Calculated properties

DFT (PBEsol) predicts that Cu<sub>7</sub>Pt<sub>5</sub> [Cmmm] (in the Ni<sub>5</sub>Cu<sub>7</sub> lattice) has a θ<sub>D</sub> from the mean sound velocity of 374.3 K.

hybrid DFT (HSE06) gives BiLa<sub>2</sub>Te [Cmme] a volume per atom of 35.1 Å³ per atom.

r2SCAN+rVV10 predicts that L12 Pd<sub>3</sub>Ti has a density of states within about 0.2 eV of the Fermi energy of 0.486 states/eV per atom and a ⟨v<sub>F</sub>⟩ of 2.306 10⁵ m/s.

LAK predicts that Zn<sub>3</sub>Mg<sub>3</sub>Ni<sub>4</sub>Sr<sub>2</sub> [P6/mmm] (remark: doubtful: it includes the strain energy of another functional's geometry) has a formation enthalpy of -0.06 eV atom⁻¹.

DFT (LDA) gives SnBa<sub>2</sub>I<sub>6</sub> [R-3m] (remark: doubtful) a directionally averaged hole effective mass (harmonic mean) of 1.406 m_e.

r2SCAN-L gives Cu<sub>4</sub>Zr<sub>6</sub>LuY [I4mm] a theoretical electronic band gap of 0.00 eV.

PET-OMAD-S (machine-learned potential) gives Hg<sub>3</sub>Se<sub>2</sub>Te [P31m] a second-order elastic constant C<sub>44</sub> of 10.31 GPa, a Poisson's ratio (Hill) of 0.378, a longitudinal sound velocity v<sub>l</sub> (polycrystalline) of 2.771 km/s, a transverse acoustic velocity v<sub>T</sub> in polycrystalline form of 1.227 km/s and a θ<sub>D</sub> from the mean sound velocity of 131.7 K.

DFT (PBEsol) gives Cu<sub>4</sub>AuRh [Pmmm] a density of states within about 0.2 eV of the Fermi energy of 0.737 states/eV per atom.

DFT (PBEsol) gives AlLuZnSeTe<sub>3</sub> [P1] a directionally averaged hole effective mass (harmonic mean) of 0.759 m_e.

hybrid DFT (HSE06) gives AlLaSe<sub>3</sub> [R-3c] a volume per atom of 23.7 Å³ per atom.

r2SCAN+SOC predicts that M-Nb2O5 [I4/mmm] (-2% uniaxial strain along [110]) has an E<sub>strain</sub> of 5.372 meV per atom and a uniaxial tensile stress (negative in compression) of -6.162 GPa.

DFT (PBEsol) predicts that Am<sub>2</sub>O<sub>2</sub>BrCl [P4mm] (under biaxial strain of +3% in the (100) plane) has a unit-cell parameter c of 7.295 angstrom, a crystal density of 9.246 g/cm^3, an average distance from each atom to its closest neighbor of 2.560 angstrom, a minimum first-shell distance around Br of 3.205 angstrom, a maximum distance from Br to its first-shell neighbors of 3.488 angstrom and a relative change in the (100) interplanar spacing of -1.991 %.

DFT (PBEsol) predicts that B<sub>7</sub>N<sub>3</sub>P<sub>3</sub>As [Imm2] (uniaxial [001] strain of +2.4%) has a theoretical electronic band gap of 0.18 eV.

DFT (r2SCAN) gives Pt<sub>3</sub>NiZr<sub>4</sub>Ge<sub>4</sub> [Pm] a reflectivity at 589 nm of 49.22 %, an optical constant n at 589 nm of 3.809, an extinction coefficient at 589 nm of 2.622, an optical constant n at 193 nm of 1.982 and an extinction coefficient at 193 nm of 2.173.

SCAN+rVV10 predicts that La4Ir3Si [Pmm2] (at 3 GPa) has a density of states within about 0.2 eV of the Fermi energy of 0.594 states/eV per atom.

hybrid DFT (HSE06) predicts that stannite Cu2ZnGeSe4 [I-42m] (+3% uniaxial strain along [110]) has a theoretical E<sub>g</sub> (direct) of 0.763 eV, an E<sub>strain</sub> of 4.908 meV per atom and a uniaxial tensile stress (negative in compression) of 2.387 GPa. Measurements on unstrained Cu2ZnGeSe4 (I-4) find a band gap of 1.38 eV (powder, diffuse reflectance).

PBEsol+DMFT gives GaCu<sub>2</sub>AuS<sub>4</sub> [I-42m] (under biaxial strain of -1% in the (001) plane) a largest paramagnetic-state d-shell local moment at long times of 0.019 μ_B, a largest instantaneous d-shell magnetic moment of 0.419 μ_B and a ratio of the quasiparticle effective mass to the band mass of 1.007.

DFT (r2SCAN) gives NiPdFe [I4mm] a volume per atom of 12.6 Å³ per atom.

DFT (PBEsol) gives Cu6Pd2BiSb [P-6m2] a reflectivity at 589 nm of 62.72 %, an optical constant n at 589 nm of 2.502, an extinction coefficient at 589 nm of 3.818, an optical constant n at 193 nm of 1.227 and an extinction coefficient at 193 nm of 1.825.

HSE06+D3 predicts that C<sub>13</sub>H<sub>16</sub>Ru [P2<sub>1</sub>2<sub>1</sub>2<sub>1</sub>] has a volume per atom of 8.6 Å³ per atom. When C13H16Ru (P212121) is measured, the volume is 8.90 Å³/atom (150 K, diffraction).

MACE-MPA-0 (machine-learned potential) gives MoCu3Co2 [P-6m2] a formation enthalpy of 0.26 eV atom⁻¹.

DFT (r2SCAN) gives SnTi<sub>2</sub>NbS<sub>8</sub> [P3m1] (remark: doubtful: it includes the strain energy of another functional's geometry) a formation enthalpy of -1.16 eV atom⁻¹.

DFT (LDA) predicts that Zn<sub>2</sub>SSe [Cm] (uniaxial [100] strain of -1%) has a theoretical E<sub>g</sub> (direct) of 1.709 eV.

B1WC predicts that SiGe [P4<sub>1</sub>22] has a theoretical electronic band gap of 1.04 eV. Experiment gives Si0.5Ge0.5 (alloy, amorphous) an optical gap of 1.43 eV (film, hydrogenated a-Si,Ge:H, about 50 at.% Ge, magnetron sputtered, Tauc plot).

r2SCAN+SOC gives Ti2TaSn [P42/mmc] (-2% biaxial strain in the (001) plane) a density of states within about 0.2 eV of the Fermi energy of 1.469 states/eV per atom, an E<sub>strain</sub> of 13.14 meV per atom and an average in-plane normal stress (+ tensile, − compressive) of -6.046 GPa.

TASK predicts that ZnO [P3m1] (under biaxial strain of +3.6% in the (0001) plane) has a directionally averaged hole effective mass (harmonic mean) of 0.878 m_e. Measurements on unstrained ZnO (wurtzite, P63mc) find a hole mass of 0.59 m_e.

SCAN gives HgSrKSb [P-43m] a formation enthalpy of -0.76 eV atom⁻¹.

hybrid DFT (HSE06) gives Ag<sub>5</sub>TaMg<sub>4</sub> [P4/mmm] a theoretical electronic band gap of 0.00 eV.

DFT (PBEsol) gives ZnHgMg<sub>2</sub>SeTe<sub>3</sub> [Pmm2] a transverse acoustic velocity v<sub>T</sub> in polycrystalline form of 1.675 km/s and a θ<sub>D</sub> from the mean sound velocity of 179.2 K.

DFT (LDA) gives MoHfSi [P-62m] (remark: doubtful: it includes the strain energy of another functional's geometry) a formation enthalpy of -0.66 eV atom⁻¹.

r2SCAN+D3(BJ) gives C<sub>2</sub>H<sub>6</sub>IN [Pbca] a formation enthalpy of -0.08 eV atom⁻¹.

PET-OMat-S (machine-learned potential) predicts that AgTiSi<sub>2</sub> [P4/nmm] (remark: without LO-TO splitting) has a highest Γ-point phonon frequency of 304 cm-1.